At the PET-OMAD, Reuss's bound at 300 K, on a structure that the potential relaxed and DFT didn't level, cubic InAs (space group F-43m, no. 216) shows a K0 of 52 GPa. As measured, it has a bulk modulus of 57.2 GPa. According to SCAN, alpha-Sn (space group Fd-3m, no. 227) has a K0 of 42 GPa. In the lab, Sn (Fd-3m) shows a bulk modulus of 43 GPa (diamond cubic (alpha)). According to RPBE, AgAuTe4 (space group P2/c) has a K0 of 17 GPa. In the lab, it shows a bulk modulus of 41.1 GPa (low-pressure monoclinic P2/c, single crystal, 300 K, high-pressure XRD). According to r²SCAN0, O3-CoLiO2 has a K0 of 177 GPa. Measurements on CoLiO2 (R-3m) find a bulk modulus of 149 GPa. At the r²SCAN+D3, Reuss's bound, as under hydrostatic pressure level, CuCrO2 (space group R-3m) shows a K0 of 160 GPa. Experimentally, it has a bulk modulus of 156 GPa (delafossite, rhombohedral, powder, high-pressure XRD). According to r²SCAN0, hexagonal tantalum aluminum carbide Ta4AlC3 (space group P63/mmc, no. 194) has a K0 of 263 GPa. Experimentally, it has a bulk modulus of 261 GPa (high-pressure X-ray diffraction). According to optB86b-vdW, Reuss's bound, as under hydrostatic pressure, rhombohedral Bi2Te3 has a K0 of 27 GPa. In experiments on Bi2Te3 (R-3m), the bulk modulus is 28.1 GPa (powder, equation-of-state fit below 3.2 GPa). At the revPBE+D3 level, rhombohedral V2O3 shows a K0 of 212 GPa. In the lab, V2O3 (R-3c) shows a bulk modulus of 175 GPa (powder, X-ray diffraction under hydrostatic compression). According to revTPSS, rhombohedral K2MgC2O6 (space group R-3m, no. 166) has a K0 of 52 GPa. Measurements on K2MgC2O6 (R-3m) find a bulk modulus of 57 GPa (single crystal, synchrotron single-crystal XRD in a diamond-anvil cell). According to PBE, Reuss's bound, as under hydrostatic pressure, orthorhombic Cu3YBa2O7 has a K0 of 104 GPa. When Cu3YBa2O7 (Pmmm) is measured, the bulk modulus is 70.8 GPa (295 K, bulk YBCO with microcracks). According to LAK, bixbyite In2O3 (space group Ia-3, no. 206) has a K0 of 163 GPa. Experimentally, it has a bulk modulus of 184 GPa (powder, synchrotron XRD in diamond anvil cell at room temperature). At the optB88-vdW level, wurtzite GaN (space group P63mc, no. 186) shows a K0 of 174 GPa. In experiments on it, the bulk modulus is 210 GPa (isotropic average of measured elastic constants). At the PBEsol, Reuss's bound at 300 K, on the crystal relaxed again in that level, hexagonal MgB2 shows a K0 of 140 GPa. Experimentally, it has a bulk modulus of 143.9 GPa (ceramic, resonant ultrasound spectroscopy). At the r²SCAN+rVV10 level, delafossite CoPdO2 (space group R-3m) shows a K0 of 237 GPa. Experiment gives it a bulk modulus of 224 GPa (delafossite, 3rd-order Birch-Murnaghan fit, high-pressure XRD). At the B3LYP level, dolomite CaMg(CO3)2 (space group R-3) shows a K0 of 92 GPa. As measured, it has a bulk modulus of 94.9 GPa (dolomite, single crystal, 298 K, adiabatic). According to BEEF-vdW, cubic calcium boride CaB6 (space group Pm-3m, no. 221) has a K0 of 148 GPa. In the lab, it shows a bulk modulus of 170 GPa (powder, synchrotron XRD in a diamond anvil cell at room temperature). According to DFT (LDA), orthorhombic europium manganese oxide EuMnO3 (space group Pnma, no. 62) has a K0 of 187 GPa. When it is measured, the bulk modulus is 185 GPa (orthorhombic, 298 K, Birch-Murnaghan fit, K0' free, high-pressure synchrotron XRD). At the r²SCAN+D3 level, rhombohedral RbTi2P3O12 (space group R-3c, no. 167) shows a K0 of 128 GPa. In experiments on it, the bulk modulus is 104 GPa (R-3c, single crystal, high-pressure single-crystal XRD). At the revPBE level, NaCl-type YbAs shows a K0 of 54 GPa. When it is measured, the bulk modulus is 85 GPa (295 K, synchrotron powder X-ray diffraction under pressure). According to DFT-r2SCAN, AlB2-type TiB2 (space group P6/mmm, no. 191) has a K0 of 260 GPa. In experiments on it, the bulk modulus is 256 GPa (hexagonal, from single-crystal elastic constants). At the r²SCANh level, triclinic WCuO4 shows a K0 of 122 GPa. As measured, it has a bulk modulus of 139 GPa (triclinic cuproscheelite, high-pressure powder x-ray diffraction). According to DFT-PBE, zircon VTbO4 has a K0 of 127 GPa. When VTbO4 (I41/amd) is measured, the bulk modulus is 122 GPa (zircon, powder, 300 K, high-pressure synchrotron XRD). At the BEEF-vdW level, AlB2-type HfB2 (space group P6/mmm, no. 191) shows a K0 of 256 GPa. In experiments on it, the bulk modulus is 222 GPa. At the vdW-DF-cx level, orthorhombic samarium scandium oxide SmScO3 (space group Pnma, no. 62) shows a K0 of 175 GPa. According to BEEF-vdW, clausthalite (PbSe) has a K0 of 44 GPa. In the lab, it shows a bulk modulus of 47.9 GPa (rock salt, 298 K, high-pressure neutron powder diffraction). At the revTPSS level, B1 KF shows a K0 of 29 GPa. Experimentally, it has a bulk modulus of 30.5 GPa. According to rVV10, Reuss's bound, as under hydrostatic pressure, β-GaS (space group P63/mmc) has a K0 of 32 GPa. When GaS (P63/mmc) is measured, the bulk modulus is 37 GPa. According to DFT-r2SCAN, chalcopyrite GaCuTe2 (space group I-42d, no. 122) has a K0 of 55 GPa. When it is measured, the bulk modulus is 44 GPa (chalcopyrite). At the PBE+D3 level, monoclinic Ni3Sn4 intermetallic (space group C2/m, no. 12) shows a K0 of 109 GPa. At the r²SCAN+D3 level, wakefieldite (VCeO4) shows a K0 of 111 GPa. Experimentally, it has a bulk modulus of 118.9 GPa (zircon, high-pressure powder XRD). At the PBE+D3 level, c-BN shows a K0 of 381 GPa. Experimentally, BN (F-43m) has a bulk modulus of 358 GPa (zincblende). According to revTPSS, cubic perovskite SrGeO3 has a K0 of 180 GPa. In the lab, it shows a bulk modulus of 203 GPa (powder, synchrotron X-ray diffraction at 22-55 GPa).